First-principles data

Within PBE, NiZnTe2(10-10) surface (space group #164) (d_slab = 11.0 Å) (remark: doubtful: it includes the strain energy of another functional's geometry) is found to have a surface energy per unit area of 0.2 J m-2.

Within LDA, h-ScN(11-20) surface (space group #194) (d_slab = 5.5 Å) is found to have an E_vac − E_CBM of 2.2 eV.

Within PET-MAD-S 1.6 (machine-learned potential), neutral Zn_Hg in HgZn2SeTe2 (space group #156) (24-atom host supercell, chemical potentials taken from the elemental phases) is found to have a formation enthalpy of -1.1 eV.

Within PBE0@PBE, Mg2PCl(11-20) surface (space group #187) (d_slab = 11.2 Å) is found to have an E_vac − E_CBM of 2.8 eV.

Ta2AsP(100) surface (space group #44) (d_slab = 10.1 Å) was studied in r2SCAN (remark: doubtful: it includes the strain energy of another functional's geometry), where its surface energy per unit area equals 2.5 J m-2.

Within PW91, GaAl2P2As(11-20) surface (space group #156) (d_slab = 3.9 Å) is found to have an E_vac − E_VBM of 5.8 eV.

Within RPBE, cubic NbC(001) surface (d_slab = 13.4 Å) (remark: doubtful: it includes the strain energy of another functional's geometry) is found to have a surface energy per unit area of 1.2 J m-2. In the lab, NbC (Fm-3m) shows a mean surface energy of 2.35 J/m².

A slab cut parallel to the (111) plane of FeNi3 (thickness ≈ 10 Å) was studied in PBEsol, where its work function Φ equals 5.2 eV.

Within r2SCAN, In(001) surface (space group #220) (d_slab = 9.0 Å) is found to have a mean distance to the closest neighbouring atom of 3.014 Å, a film thickness (nucleus to nucleus) of 7.731 Å and a min. internuclear distance of 2.984 Å.

Ge substituting for Si (next to 2 Hf, 3 Mo, 6 Si and 1 Ti) in HfTiMo2Si4 (space group Pmm2) (25% Ge) was studied in rVV10, where its electronic density of states near the Fermi level (within about 0.4 eV) equals 0.628 states/eV per atom.

The (001) surface of alpha-cristobalite GeO2 (space group P41212) (9.0 Å film) was studied in PBEsol, where its E_vac − E_VBM equals 8.1 eV.

LiAgS(100) surface (space group #63) (d_slab = 9.0 Å) was studied in PBE0@PBE, where its E_vac − E_VBM equals 6.2 eV.

Within HSE06@PBE, BaS(11-20) surface (space group #194) (d_slab = 10.9 Å) is found to have an E_vac − E_CBM of 1.8 eV. Experimentally, BaS (cubic, Fm-3m) has an electron affinity of 0.84 eV (800 K).

Mn (space group Fm-3m) was studied in MACE-MPA-0 (machine-learned potential), where its average volume per atom equals 11 Å³/atom. As measured, Mn (I-43m) has a volume of 12.21 Å³/atom (298 K, diffraction).

Within LDA, neutral S_Se (site 2 of 3) in W2Nb2S5Se3 (space group #156) (48-atom host supercell, chemical potentials taken from the elemental phases) (remark: doubtful: it includes the strain energy of another functional's geometry) is found to have a formation enthalpy of -0.6 eV.

The (11-20) surface of O3-NaCoO2 (space group R-3m) (4.3 Å film) was studied in PBEsol, where its work function Φ equals 3.4 eV.